tetragonal Ga<sub>2</sub>Y<sub>2</sub>Mg in P4/mbm, neutral Y on the Ga site, supercell of 30 atoms by SG4 -> density of states within about 0.4 eV of the Fermi energy 0.672 states/eV per atom
tetragonal AlNb<sub>2</sub>Ta in P4/mmm, Zr substituting for Ta, 1 of 8 replaced by HSE06 hybrid DFT -> density of states within about 0.4 eV of the Fermi energy 0.524 states/eV per atom
trigonal PdScP in P31m, Au substituting for Pd, 1 of 9 replaced by rMS-RPBEl (remark: doubtful: the average over energy may be far from the value at the Fermi level itself, and can even change the other way) -> density of states within about 0.4 eV of the Fermi energy 0.206 states/eV per atom
rhombohedral GaMn<sub>3</sub>C in R-3m by DFT (PBEsol) -> density of states within about 0.4 eV of the Fermi energy 0.875 states/eV per atom, degree of spin polarisation around E<sub>F</sub> -26.71 %, maximum site-projected spin moment 1.215 Bohr magnetons [observed: GaMn3C (Pm-3m): ordered moment 1.8 μB (for Mn, neutron diffraction)]
B2 CuPd in Pm-3m by HSE06 hybrid DFT -> density of states within about 0.4 eV of the Fermi energy 0.374 states/eV per atom
Pd2Au3Cu in C2/m, Cd substituting for Pd (site 1 of 3), 1 in 12 by HSE06 hybrid DFT -> density of states within about 0.4 eV of the Fermi energy 0.254 states/eV per atom
Y2Pt3PdGa4 in C222 by r2SCAN meta-GGA -> density of states within about 0.4 eV of the Fermi energy 0.506 states/eV per atom
Sn2Ge5 in P1, neutral Sn vacancy (site 1 of 4), 28-atom cell by r2SCAN+SOC -> density of states within about 0.4 eV of the Fermi energy 0.227 states/eV per atom